compound & space group & case & theory & V/N [Å³/atom] & lab value \\
\hline
rhombohedral C2SiTi & #160 & ε_biax = -1% in the (0001) plane & r2SCAN & 11.5 & - \\
hcp platinum & - & - & r²SCAN+rVV10 & 15.2 & Pt (Fm-3m): volume 15.08 Å³/atom (diffraction) \\
orthorhombic CdCu2S2SnTe2 & #42 & - & r2SCAN & 25.5 & - \\
rhombohedral BGe2Nb & #160 & 10 GPa & PBEsol & 14.0 & - \\